Q: What does r2SCAN give for Sr2Y2CP2 (Cc)?
A: The volume is 24.0 Å³/atom.

Task: estimate the r2SCAN+DMFT at 600 K with a fixed double counting result for Mo2Mn3Si (P6_3/mmc) (double counting: fixed, bands: r2scan, kelvin: 600).
Answer: magnetic ions' share of the states at the poorer edge of the gap by DMFT, taken as 0 if there is no gap or a wide band sets it 0.00 %

Q: What does r2SCAN give for MnFe3N4 (I-42m)?
A: The energy above competing phases is 44 meV/atom and the states at Fermi level is 0.33 per eV per atom.

Task: estimate the r2SCAN+U result for CuAl2O4 (I-42d).
Answer: largest atomic moment 0.76 μB, magnetisation 0.00 T and lead of parallel spins over the best other order -2 meV per magnetic atom

Task: estimate the r2SCAN result for MnNi2Al2 (I4mm).
Answer: bulk modulus 138 GPa

Task: estimate the HSE06 result for Li2AgF6 (P4_2/mnm).
Answer: computed least direct gap 2.11 eV

Q: What does r2SCAN give for a (1 0 0)-oriented Mn11Pd21 surface (P4/mmm)?
A: The surface energy is 1.65 J/m2.

Task: estimate the PBEsol result for Co3Rh5 (C2/m).
Answer: computed band gap 0.00 eV

Q: What does r2SCAN give for Nb3N2 (P6_322)?
A: The density is 8.20 g/cm³, the energy above competing phases is 57 meV/atom, the cohesive energy is 6.88 eV/atom and the states at Fermi level is 0.46 per eV per atom.

Q: What does r2SCAN give for Zn2HfO4 (Pbca)?
A: The net magnetic moment is 0.00 μB/atom.

Q: What does r2SCAN+rVV10 give for GeV3OS4 (P-1)?
A: The net magnetic moment is 0.20 μB/atom.

Task: estimate the QSGW with the vertex result for B2 cesium auride.
Answer: band gap by QSGW with the vertex 2.82 eV and least direct gap by QSGW with the vertex 3.50 eV
Experiment gives it an optical gap of 2.6 eV (optical absorption).

Task: estimate the DD-r2SCANH with spin-orbit coupling result for Bi2O3 (Pnma).
Answer: computed band gap 1.97 eV
Measurements on Bi2O3 (P21/c) find a band gap of 2.8 eV (approximate).

Task: estimate the r2SCAN result for LiPd2Al (I4/mmm).
Answer: formation energy -0.81 eV/atom

Q: What does r2SCAN give for FeB2 (iron diboride) (P6_3/mmc)?
A: The largest atomic moment is 0.90 μB, the magnetisation is 0.00 T, the size of the spin polarisation at Fermi level is 0.00 % and the lead of parallel spins over the best other order is -24 meV per magnetic atom.

Task: estimate the r2SCAN result for BaHgGe2O6 (P2_1/c).
Answer: density 5.73 g/cm³, energy above competing phases 87 meV/atom and cohesive energy 4.54 eV/atom

Q: What does r2SCAN+rVV10 give for InAlSe2S (P6_1)?
A: The density is 4.32 g/cm³, the energy above competing phases is 39 meV/atom and the cohesive energy is 3.86 eV/atom.

Q: What does r2SCAN give for Ca2Ga(CN2)2N (P2_1)?
A: The volume is 13.6 Å³/atom.

Q: What does r2SCAN give for Y2CoNi (I4_1md)?
A: The density is 5.93 g/cm³, the energy above competing phases is 43 meV/atom, the cohesive energy is 4.61 eV/atom and the states at Fermi level is 0.71 per eV per atom.

Task: estimate the r2SCAN+rVV10 result for ScNbSe4 (P2).
Answer: formation energy -1.28 eV/atom

Task: estimate the r2SCAN result for Ba3FeTiN4 (P4/nmm).
Answer: formation energy -0.96 eV/atom

Task: estimate the r2SCAN result for Ba3CaGeN4 (Cc).
Answer: density 5.14 g/cm³, energy above competing phases -9 meV/atom and cohesive energy 4.26 eV/atom

Task: estimate the the RPA on the spins' coupling (on r2SCAN+U's orbitals) result for Mo(NH3)4O(OH)·2H2O (Cm).
Answer: lead of parallel spins by the RPA -380 meV per magnetic atom and coupling across one anion by the RPA -190.1 meV

Task: estimate the r2SCAN result for LaNi2Al5 (Immm).
Answer: shear modulus 67 GPa and Young's modulus 164 GPa

Task: estimate the r2SCAN+rVV10 result for Cu2SnO5 (C2/c).
Answer: volume 10.3 Å³/atom

Task: estimate the r2SCAN+U result for ZnMo2O4 (Fd-3m).
Answer: volume 12.0 Å³/atom

Q: What does r2SCAN+rVV10 give for La2CoSb3 (P4/nmm)?
A: The density is 7.04 g/cm³, the energy above competing phases is 80 meV/atom, the cohesive energy is 4.61 eV/atom and the states at Fermi level is 0.38 per eV per atom.

Task: estimate the r2SCAN+rVV10 result for Pt2SnVSe6 (P6_3/mcm).
Answer: largest atomic moment 2.16 μB, magnetisation 0.00 T, size of the spin polarisation at Fermi level 0.00 % and lead of parallel spins over the best other order -4 meV per magnetic atom

Task: estimate the r2SCAN result for ZnGa2TiO6 (Cm) (no spin).
Answer: computed band gap 2.88 eV

Task: estimate the r2SCAN+rVV10 result for Fe2AlSb (P-3m1) (remark: the magnetic order is undecided).
Answer: net magnetic moment 1.21 μB/atom

Q: What does HSE06 give for Zn2BeN2 (P6_3/mmc)?
A: The computed least direct gap is 0.82 eV.

Q: What does r2SCAN give for Zr2Ge (Fddd)?
A: The formation energy is -0.79 eV/atom.